According to r²SCAN, the (102) face of LaInO (P4/nmm) (remark: on (102), next to In and La) has a r2SCAN activation energy for dissociation of adsorbed H2 of 0.38 eV, a r²SCAN barrier height Eb for dissociative chemisorption of gaseous H2 of 0.298 eV and a r2SCAN TS energy for H2 dissociation relative to the gas-phase molecule and clean surface of 0.30 eV. According to r²SCAN, the (11-22) face of PbSb2O6-type SrSb2O6 has an E_surf of 1.08 J/m^2. According to r²SCAN, Mn (Im-3m) has a mean atomic volume of 14.9 Å3/atom. Experiment gives Mn (I-43m) a volume of 12.20 Å³/atom (diffraction). According to r²SCAN, the (10-11) face of Ra3Bi2O8 (R-3m) has an E_surf of 0.55 J/m^2. According to r²SCAN, the (331) face of ScMg2Ag (Fm-3m) has an E_surf of 1.03 J/m^2. At the r2SCAN+rVV10 level, pyrochlore Bi2Sn2O7 (Fd-3m) shows a mean atomic volume of 13.6 Å3/atom. At the HSE06 level, ordered Sn0.5Ge0.5O2 (P-42_1m) shows a computed bandgap of 2.99 eV. According to r²SCAN, the (112) face of Zr5Ga3 (I4/mcm) has a vacuum work function of 3.59 eV. At the r²SCAN level, Mn3FeAl4 (P4/mmm) shows a largest local moment of 3.15 Bohr magnetons, a volume magnetization μ0M of 0.06 T, an absolute value of the spin polarization at EF of 18 % and an energy of the lowest non-ferromagnetic order relative to the ferromagnetic state of -38 meV per magnetic atom. According to r2SCAN+rVV10, Sb(BF4)F4 (Cmcm) has a shear modulus μ of 9 GPa and a Young's modulus of 22 GPa. At the r2SCAN+rVV10 level, the (310) face of Ta8W (I4/mmm) shows a vacuum work function of 4.14 eV. According to r²SCAN, the (30-31) surface of KPt5 (P6/mmm) has a vacuum work function of 4.48 eV. According to HSE06, Ba2InO3F (P4/nmm) has a computed bandgap of 3.62 eV. Experiment gives it a band gap of 4.28 eV (powder, diffuse reflectance). According to r²SCAN, C14 PrOs2 (remark: 4f moments left out) has a net magnetization of 0.00 μB per atom. Experimentally, it has a saturation moment per atom of 0.487 μB. At the the study of a defect (r2SCAN, against HSE06's band edges, with one trapped carrier's self-interaction removed) level, Ti on Zr's site in Ruddlesden-Popper Ba2ZrO4 (I4/mmm) shows a defect formation energy E_f (EF at midgap, most favorable chemical potentials) of 0.33 eV. According to NEVPT2, Mg(BF4)F (C2/c) (ion: Ni2+, site: Mg) has a position of the ³T_2(³F) band of Ni²⁺ of 0.68 eV, a Ni²⁺ ³A_2 → ³T_1(F) transition energy of 1.42 eV and a Ni²⁺ ³A_2 → ³T_1(P) transition energy of 3.16 eV. At the r²SCAN level, the (31-2) surface of Hf4ZrN4 (C2/m) shows an Ead (intact H2, r2SCAN) of -0.26 eV. At the r²SCAN level, the (10-1) face of La4Ti9Si4O30 (C2/m) (remark: on (10−1), nearest to Si) shows a r2SCAN activation energy for dissociation of adsorbed CH4 of 1.05 eV, a r²SCAN barrier height Eb for dissociative chemisorption of gaseous CH4 of 0.809 eV and a r2SCAN TS energy for CH4 dissociation relative to the gas-phase molecule and clean surface of 0.81 eV. At the r²SCAN level, the (10-13) face of PrAl2Si2 (P-3m1) shows an E_surf of 0.92 J/m^2. According to r2SCAN+rVV10, Cs2Pd2Ag (R-3m) (remark: the magnetic order is undecided) has a net magnetization of 0.05 μB per atom. At the r²SCAN level, Zn15Ge16AsP32 (I-4) (no spin) shows a mean atomic volume of 20.1 Å3/atom. At the r²SCAN level, AlSiCN (Pmn2_1) shows a ρ_calc of 3.24 g/cc, a formation energy with respect to competing phases of 53 meV/atom and a cohesive energy of the solid of 6.08 eV atom⁻¹. According to r²SCAN, the (0001) face of MgHfB4 (P6/mmm) has an E_surf of 1.65 J/m^2. According to r²SCAN, CoZn13 (C2/m) has a shear modulus μ of 45 GPa and a Young's modulus of 118 GPa. At the r2SCAN+rVV10 level, Ba4In2O (I4_1/amd) shows a formation energy per atom of -1.19 eV atom⁻¹. At the r2SCAN+rVV10 level, the (0001) face of Ni2Te4I (R-3m) (no spin) shows a vacuum work function of 5.72 eV. At the r²SCAN level, ZrP2 (Pnma) shows a formation energy per atom of -1.08 eV atom⁻¹. According to G0W0 with the Bethe-Salpeter equation (from r2SCAN), Er(OH)Se (P21/m) (remark: 4f levels left out) has a lowest direct excitonic transition energy from G₀W₀ and the Bethe–Salpeter equation of 4.21 eV and a computed exciton binding energy Eb accounted for in the optical band gap of 0.37 eV. At the r2SCAN+U level, UMoO5 (Pcca) shows a formation energy per atom of -2.75 eV atom⁻¹. According to r²SCAN, Tl2PbZrS4 (C2/c) has a mean atomic volume of 26.0 Å3/atom. Experimentally, it has a volume of 25.31 Å³/atom (296 K, diffraction). At the r2SCAN+rVV10 level, RbIn3S5 (P2/m) shows a shear modulus μ of 20 GPa and a Young's modulus of 52 GPa. At the GGA-PBEsol level, the (100) face of lautite (CuAsS) (Pnma) shows an E_surf of 0.49 J/m^2.